Calculated properties

When GaMoO2 (space group P2/m, No. 10) is calculated with r²SCAN, the volume per atom is 12.2 Å³/atom.

When Hf3MoAs6 (space group P2_1/m, No. 11) is calculated with r2SCAN+rVV10, the volume per atom is 18.2 Å³/atom.

We ran r²SCAN on Zn3MoO5 (space group P3, No. 143) and found that its volume per atom is 11.9 Å³/atom.

When β-copper(II) orthovanadate is calculated with r2SCAN+U, the volume per atom is 11.5 Å³/atom. When it is measured, the volume is 11.40 Å³/atom (diffraction).